With LDA, we obtain for Zr5V (C2/m) a volume of 20 Å³/atom.
Calculations on tetragonal HfNbPd (#129) with PBEsol yield a volume of 18 Å³/atom.
Calculations on WZ InP with WC yield a volume of 25 Å³/atom. When InP (F-43m) is measured, the volume is 25.27 Å³/atom (diffraction).
Calculations on monoclinic La6AsP3Se2 (#5) (+1.6% biaxial strain in the (100) plane) with PET-OMat-S (machine-learned potential) yield a volume of 29 Å³/atom.